WPtRhCo in Ama2, 1 + 1 superlattice
functional: r2SCAN
D_calc: 16.28 g cm⁻³
mean NN distance: 2.605 Å
cell parameter a: 4.373 Å
b-axis lattice constant: 9.316 Å
unit-cell edge length c: 5.415 Å
average distance from Rh to its 12 nearest neighbors: 2.694 Å

MnSeTe, freestanding sheet, parallel-stacked bilayer, Se on top of Mn
functional: HSE03
density of states within about 0.2 eV of the Fermi energy: 0.356 states/eV per atom
spin polarization near the Fermi level: 74.85 %
maximum spin magnetic moment on a single atom: 3.878 μB

BaSrMg6Ag4 in Pmma, orthorhombic, SL with (m, n) = (2, 2)
functional: PBEsol
ΔEf: -0.2 eV per atom

Cu3Ag3In2 in R-3m, rhombohedral, SL with (m, n) = (2, 2)
functional: r2SCAN
ΔEf: 0.0 eV per atom

Ag2CuNi in Cmmm, orthorhombic, SL with (m, n) = (1, 1)
functional: WC
density of states within about 0.4 eV of the Fermi energy: 0.685 states/eV per atom

PbAt2, sheet
functional: HISS+SOC
theoretical Eg^dir: 1.627 eV

PrFeSi2 in Cmcm, orthorhombic
functional: PET-OMat-S (machine-learned potential)
mean atomic volume: 18 Å³ per atom
experimental value: volume = 17.55 Å³/atom (diffraction)

Ti2Ta2C3 in C2/m, monoclinic
functional: PET-OMAD-S (machine-learned potential)
ΔEf: -0.8 eV per atom

Sc2HfIn in P4/mmm, tetragonal
functional: TPSS
remark: doubtful: it includes the strain energy of another functional's geometry
ΔEf: -0.2 eV per atom

Cu6TiIn in Pmm2, 1 + 1 superlattice
functional: PBEsol
mean atomic volume: 13 Å³ per atom

ZrTa3Sn2 in Fmm2, orthorhombic
functional: r2SCAN
ΔEf: 0.1 eV per atom

ZrCrV4C2 in Amm2, 1 + 1 superlattice
functional: AM05
remark: doubtful: it includes the strain energy of another functional's geometry
ΔEf: -0.3 eV per atom

MgMnMo2O8 in P2, monoclinic, SL with (m, n) = (1, 1)
functional: SCAN
theoretical band gap: 0.9 eV

VMoNi4 in Pmmn, orthorhombic, SL with (m, n) = (2, 2)
functional: PET-OMat-S (machine-learned potential)
compression modulus: 212 GPa

InBiV2O8 in P2/c, monoclinic, SL with (m, n) = (2, 2)
functional: r2SCAN
ΔEf: -2.2 eV per atom

Au2MnRhS4 in P2, 1 + 1 superlattice
functional: MACE-MPA-0 (machine-learned potential)
elastic-constant Debye temperature TD: 227.4 K